formula & symmetry & case & method & average volume per atom [Å³/atom] & experimental value \\
\hline
α-SmB3O6 & - & - & PET-OMat-S (machine-learned potential) & 10.2 & volume 10.00 Å³/atom (diffraction) \\
Hf3TiTe8 & P2/m & +1.5% biaxial strain in the (001) plane & PBE+D3(BJ) & 28.2 & - \\